Simulation summary

YScN2 (space group P3m1); PET-MAD-S 1.6 (machine-learned potential); C44 137.4 GPa; Poisson's ratio from the Hill-averaged bulk and shear moduli 0.179; longitudinal wave velocity of the polycrystalline aggregate 8.133 km s⁻¹; vt (polycrystal) 5.085 km s⁻¹; Debye temperature (elastic) 709.5 K
In₄NP₃ (space group R3m, rhombohedral); PBE; C44 27.27 GPa
cinnabar HgTe (space group P3121); PBEsol; C44 18.09 GPa; Poisson's ratio from the Hill-averaged bulk and shear moduli 0.298; longitudinal wave velocity of the polycrystalline aggregate 2.377 km s⁻¹; vt (polycrystal) 1.274 km s⁻¹; Debye temperature (elastic) 136.4 K; vs experiment: HgTe (F-43m): Poisson's ratio 0.344 (isotropic average of measured elastic constants), longitudinal speed of sound 2.76 km/s (298 K); HgTe (sphalerite, F-43m): Debye temperature 142 K (0 K)
SSeTi (space group P-3m1, trigonal), constrained to the HfSSe lattice; r²SCAN+D3(BJ); C44 8.16 GPa; Poisson's ratio from the Hill-averaged bulk and shear moduli 0.096
Al₂Bi₃In (space group I-4m2, tetragonal); PBEsol (remark: doubtful); C44 24.92 GPa; Poisson's ratio from the Hill-averaged bulk and shear moduli 0.304; longitudinal wave velocity of the polycrystalline aggregate 3.158 km s⁻¹; vt (polycrystal) 1.675 km s⁻¹; Debye temperature (elastic) 172.3 K
Ru5GeSi4 (space group R-3m); SevenNet-l3i5 (machine-learned potential); C44 58.70 GPa; Poisson's ratio from the Hill-averaged bulk and shear moduli 0.400; longitudinal wave velocity of the polycrystalline aggregate 6.198 km s⁻¹; vt (polycrystal) 2.528 km s⁻¹; Debye temperature (elastic) 362.6 K
ordered Ta₀.₄Nb₀.₆C (space group P-6m2, hexagonal); PET-OMat-S (machine-learned potential); C44 53.13 GPa; Poisson's ratio from the Hill-averaged bulk and shear moduli 0.338; longitudinal wave velocity of the polycrystalline aggregate 6.359 km s⁻¹; vt (polycrystal) 3.147 km s⁻¹; Debye temperature (elastic) 463.2 K
CdP₂Ti (space group R3m, rhombohedral); PET-OMAD-S (machine-learned potential); C44 9.26 GPa; Poisson's ratio from the Hill-averaged bulk and shear moduli 0.341; longitudinal wave velocity of the polycrystalline aggregate 3.823 km s⁻¹; vt (polycrystal) 1.877 km s⁻¹; Debye temperature (elastic) 224.5 K
Au₂Y (space group P6/mmm, hexagonal), at p = 3 GPa; MACE-MPA-0 (machine-learned potential); C44 22.49 GPa; Poisson's ratio from the Hill-averaged bulk and shear moduli 0.423; longitudinal wave velocity of the polycrystalline aggregate 3.264 km s⁻¹; vt (polycrystal) 1.190 km s⁻¹; Debye temperature (elastic) 144.7 K
tetragonal bismuth oxide iodide; CHGNet 0.3.0+D3(BJ) (machine-learned potential); C44 7.01 GPa; Poisson's ratio from the Hill-averaged bulk and shear moduli 0.365
CSi₅ (space group I-4m2, tetragonal); PBEsol; C44 85.58 GPa
AlLa₂O₆Ru (space group P4/mmm, tetragonal); SevenNet-0 (machine-learned potential); C44 40.99 GPa
tin (space group I4/mmm, tetragonal); GFN1-xTB (tight binding); C44 16.12 GPa; Poisson's ratio from the Hill-averaged bulk and shear moduli 0.400; estimated Vickers hardness (empirical correlation) 1.664 GPa; longitudinal wave velocity of the polycrystalline aggregate 3.489 km s⁻¹; vt (polycrystal) 1.423 km s⁻¹; Debye temperature (elastic) 145.0 K; vs experiment: Sn (I41/amd): transverse speed of sound 1594 m/s (293 K), Debye temperature 200 K (compiled low-temperature limit); Sn (bct, I41/amd): Vickers hardness 5 kgf/mm² (annealed); Sn (phase not stated): longitudinal speed of sound 3.32 km/s (plate (bulk) velocity); Sn (tetragonal, I41/amd): Poisson's ratio 0.33 (298 K)
Al₆Co₆Ti (space group P6/mmm, hexagonal); SevenNet-l3i5 (machine-learned potential); C44 58.24 GPa; Poisson's ratio from the Hill-averaged bulk and shear moduli 0.312; longitudinal wave velocity of the polycrystalline aggregate 6.777 km s⁻¹; vt (polycrystal) 3.545 km s⁻¹; Debye temperature (elastic) 505.4 K
Ba₃O₉TaTi₂ (space group P4/mmm, tetragonal); SevenNet-l3i5 (machine-learned potential); C44 89.85 GPa
TaNbN2 (space group P-6); PET-OMAD-S (machine-learned potential); C44 190.7 GPa; Poisson's ratio from the Hill-averaged bulk and shear moduli 0.252; longitudinal wave velocity of the polycrystalline aggregate 6.721 km s⁻¹; vt (polycrystal) 3.869 km s⁻¹; Debye temperature (elastic) 570.2 K
Ga2Al3As5 (space group R3m); PET-MAD-S 1.6 (machine-learned potential); C44 34.99 GPa; Poisson's ratio from the Hill-averaged bulk and shear moduli 0.251; estimated Vickers hardness (empirical correlation) 6.030 GPa; longitudinal wave velocity of the polycrystalline aggregate 5.272 km s⁻¹; vt (polycrystal) 3.041 km s⁻¹; Debye temperature (elastic) 354.1 K
ordered InP₀.₅As₀.₅ (space group R-3m, rhombohedral); GFN1-xTB (tight binding); C44 95.72 GPa; Poisson's ratio from the Hill-averaged bulk and shear moduli 0.314; longitudinal wave velocity of the polycrystalline aggregate 4.597 km s⁻¹; vt (polycrystal) 2.393 km s⁻¹; Debye temperature (elastic) 295.6 K
SnSi3 (space group P3m1); PET-MAD-S 1.6 (machine-learned potential); C44 33.55 GPa; Poisson's ratio from the Hill-averaged bulk and shear moduli 0.261; estimated Vickers hardness (empirical correlation) 6.148 GPa; longitudinal wave velocity of the polycrystalline aggregate 5.935 km s⁻¹; vt (polycrystal) 3.375 km s⁻¹; Debye temperature (elastic) 389.6 K
Ge₂PbSi (space group R3m, rhombohedral); PET-OMat-S (machine-learned potential); C44 23.18 GPa
CHfN₂Ti₂ (space group P3m1, trigonal); PET-OMAD-S (machine-learned potential); C44 191.2 GPa
B₂CaO₆Pt (space group R-3, rhombohedral); PET-OMat-S (machine-learned potential); C44 39.81 GPa; Poisson's ratio from the Hill-averaged bulk and shear moduli 0.324; longitudinal wave velocity of the polycrystalline aggregate 5.868 km s⁻¹; vt (polycrystal) 2.992 km s⁻¹; Debye temperature (elastic) 449.2 K
V5CN4 (space group I4/m); GFN1-xTB (tight binding); C44 70.38 GPa; Poisson's ratio from the Hill-averaged bulk and shear moduli 0.308; longitudinal wave velocity of the polycrystalline aggregate 6.656 km s⁻¹; vt (polycrystal) 3.507 km s⁻¹; Debye temperature (elastic) 575.1 K
Ga2MoO6 (space group P42/mnm); CHGNet 0.3.0 (machine-learned potential); C44 57.59 GPa; Poisson's ratio from the Hill-averaged bulk and shear moduli 0.308; longitudinal wave velocity of the polycrystalline aggregate 6.393 km s⁻¹; vt (polycrystal) 3.368 km s⁻¹; Debye temperature (elastic) 507.5 K